Simulation summary

Experimentally, HgAl2S4 (I-4) has a volume of 22.07 Å³/atom (diffraction). Calculations on HgAl2S4 (I-4) with AFQMC on the volume (with the RPA's size correction and r2SCAN's curve) yield a volume from auxiliary-field quantum Monte Carlo of 22.16 Å³ per atom and a bulk modulus from auxiliary-field quantum Monte Carlo of 45 GPa.
Experimentally, AgBF4 (Pnma) has a volume of 12.09 Å³/atom (diffraction). With AFQMC on the volume (with the RPA's size correction and r2SCAN+rVV10's curve), we obtain for silver tetrafluoroborate (Pnma, No. 62) a volume from auxiliary-field quantum Monte Carlo of 12.01 Å³ per atom.